Calculated properties

| Formula | Space group | Case | Functional | Remark | Result | observed |
|---|---|---|---|---|---|---|
| α-La₂S₃ | - | +0.5% biaxial strain parallel to (001) | DFT (LDA) | - | cell volume per atom 23.7 A^3/atom | unstrained La2S3 (Pnma): volume = 25.78 Å³/atom (diffraction) |
| cubic SrTiO3 | Pm-3m | +1% uniaxial strain along [001] | GW (G0W0@PBEsol) | - | computed minimum vertical band gap 3.613 eV | unstrained SrTiO3 (cubic perovskite, Pm-3m): smallest direct gap = 3.75 eV |
| Ni₅CoSi₂Ge | Amm2, orthorhombic | - | DFT-PBE | - | electronic density of states near the Fermi level (within about 0.2 eV) 0.526 states/eV per atom | - |
| AlB₃N₂P₂ | - | sheet | DFT-PBE | - | valence band maximum below the vacuum level 5.26 eV | - |
| ordered W₀.₅Mo₀.₅O₃ | - | sheet, strained +4.5% along both in-plane axes | DFT-r2SCAN | doubtful | electron affinity χ 6.99 eV | - |
| L12-ordered Fe₃Pt | - | at 6 GPa | DFT-PBE | - | magnetization M 2.08 μ_B/atom | Fe3Pt (Cu3Au (L1_2) type, ordered, Pm-3m) at ambient pressure: saturation moment per atom = 2.2 μB (extrapolated to 0 K, magnetization) |
| InGaAsSb | Pmm2, orthorhombic | - | DFT (LDA) | - | frequency of the lowest Γ-point optical mode (negative values denote imaginary frequencies) 47.24 cm⁻¹ | - |
| WMoS₂Se₂ | Cm, monoclinic | - | PBE+D3(BJ) | - | cell volume per atom 18.6 A^3/atom | - |
| hexagonal CdS | - | - | DFT-r2SCAN | - | frequency of the lowest Γ-point optical mode (negative values denote imaginary frequencies) 42.38 cm⁻¹; mean clamped-ion dielectric constant 5.400; zero-frequency electronic refractive index (directional average) 2.324 | electronic permittivity = 5.4 (wurtzite), refractive index = 2.32 |
| In2GaP3 | I-4m2 | - | DFT-r2SCAN | - | computed E_gap 1.22 eV | - |
| NaCl-type YSe | - | at 0.5 GPa | DFT-PBE | - | electronic density of states near the Fermi level (within about 0.2 eV) 0.515 states/eV per atom; mean Fermi speed 8.196 10⁵ m/s | - |
| Si2GeO6 | C222 | - | rigid-ion Morse (force field) | - | cell volume per atom 14.9 A^3/atom | - |
| Ta₂W₃Ge₅Si₅ | Cm, monoclinic | - | PET-OMAD-S (machine-learned potential) | without LO-TO splitting | ω_max(Γ) 363 cm⁻¹ | - |
| Ta₂NbC₃ | P6̄m2, hexagonal | -3% [0001] uniaxial strain, lateral dimensions fixed | WC | - | electronic density of states near the Fermi level (within about 0.4 eV) 0.407 states/eV per atom | - |
| GeGaSbS₄ | R3m, rhombohedral | - | DFT (LDA) | - | ΔHf -0.43 eV/atom | - |
| CoCuSi₂ | Pmn2₁, orthorhombic | -2.25% biaxial strain parallel to (100) | MACE-MPA-0 (machine-learned potential) | - | strain energy per atom 4.466 meV atom⁻¹; mean in-plane stress σ∥ (positive = tensile) -2.719 GPa | - |
| ScBiSb₂S₆ | - | sheet | GLLB-SC | - | harmonic mean of the directional hole effective masses 1.045 m0 | - |
| H₂O | P4₂nm, tetragonal | - | LAK | doubtful: it includes the strain energy of another functional's geometry | relative energy vs. the I41/amd polymorph 4.74 meV atom⁻¹ | - |
| HfZr₂TiSi₄ | Pm, monoclinic | - | vdW-DF2 | - | cell volume per atom 17.9 A^3/atom | - |
| Bi | - | sheet | DFT-r2SCAN | - | valence band maximum below the vacuum level 4.35 eV | - |
| Ge3Si | P63mc | +4.5% shear strain between [0001] and [1-100] | PBE0 | - | computed E_gap 1.25 eV | - |
| YScGa₂N₄ | Cm, monoclinic | at 6 GPa | DFT-PBE | - | cell length a 10.43 Å; b-axis length 3.127 Å; c-axis length 5.621 Å; ρ_calc 6.005 g/cm^3; mean nearest-neighbor separation 2.108 Å; minimum first-shell distance around N 2.000 Å | - |
| ordered Ge₀.₅Si₂.₅N₄ | Pm, monoclinic | +4.5% shear, axes [010] and [001] | GFN1-xTB (tight binding) | - | electron effective mass m* 0.90 m0 | - |
| GaAlN2 | P3m1 | +2% biaxial strain in the (0001) plane | DFT-r2SCAN | - | strain energy per atom 11.95 meV atom⁻¹; mean in-plane stress σ∥ (positive = tensile) 8.713 GPa | - |